Calculated properties

Q: What does GW (G0W0@HSE06) give for CoF6Sn in R-3?
A: The computed band gap is 5.56 eV.

Task: estimate the HSE06 hybrid DFT result for SnSe2O6 in P21/c (+2.4% biaxial strain in the (100) plane).
Answer: lowest optical phonon at the zone centre (negative if imaginary) 27.09 cm⁻¹

Task: estimate the HSE06 hybrid DFT result for GaRhSr in P4/nmm ((001) biaxial strain, ε = +1.5%).
Answer: density of states within about 0.2 eV of the Fermi level 0.146 states/eV per atom, energy relative to the unstrained cell 4.591 meV/atom and mean in-plane stress, positive in tension 2.097 GPa

Q: What does LAK give for MoSe2Te2Zr in P3m1 (remark: doubtful: it includes the strain energy of another functional's geometry)?
A: The energy of formation is -0.62 eV/atom.

Task: estimate the rVV10 result for Ge2Se3Sn2Te in Pm.
Answer: volume 28.5 Å³/atom

Q: What does HISS+SOC give for AsGa3Sb2 in P3m1 (at p = 4 GPa) (remark: doubtful)?
A: The computed smallest direct gap is 0.285 eV.

Q: What does HSE06 hybrid DFT give for IrTi3 in Immm?
A: The volume is 15.5 Å³/atom.
When IrTi3 (Pm-3n) is measured, the volume is 15.71 Å³/atom (diffraction).

Task: estimate the SCAN result for antiperovskite InNTi3 (+3% strain applied along the [001] axis).
Answer: volume 14.6 Å³/atom

Task: estimate the HSE06 hybrid DFT result for Al3TaTi2 in Cmmm.
Answer: lowest optical phonon at the zone centre (negative if imaginary) 191.5 cm⁻¹

Q: What does DD-RSH-CAM give for KLiO4Zn3 in Cm?
A: The computed band gap is 5.12 eV.

Q: What does r2SCAN meta-GGA give for TiPdZn2 in Pmmn?
A: The electron-phonon coupling constant λ is 0.272 and the electrons' mean free path at 300 K is 6.093 nm.

Q: What does r2SCAN meta-GGA give for As4B2Ga3Sb in Cm?
A: The mean distance from the B site to its 4 nearest neighbours is 2.216 Å.

Task: estimate the DFT (PBEsol) result for PbPt3Sn2 in R32.
Answer: density of states within about 0.4 eV of the Fermi level 0.402 states/eV per atom, highest zone-centre vibration of the computed cell 185.2 cm⁻¹ and energy of mixing from PtSn and PtPb in the P63/mmc structure 4.701 meV/atom

Task: estimate the DFT (PBEsol) result for Ga4In2PSb5 in P3m1.
Answer: lowest optical phonon at the zone centre (negative if imaginary) 25.04 cm⁻¹

Task: estimate the DFT-LDA result for SrCaRuH6 in F-43m.
Answer: transverse speed of sound in a polycrystal 3.067 km/s and elastic Debye temperature 460.9 K

Q: What does r2SCAN meta-GGA give for Cu4MnSe4 in I-42m (at p = 4 GPa)?
A: The volume is 18.4 Å³/atom.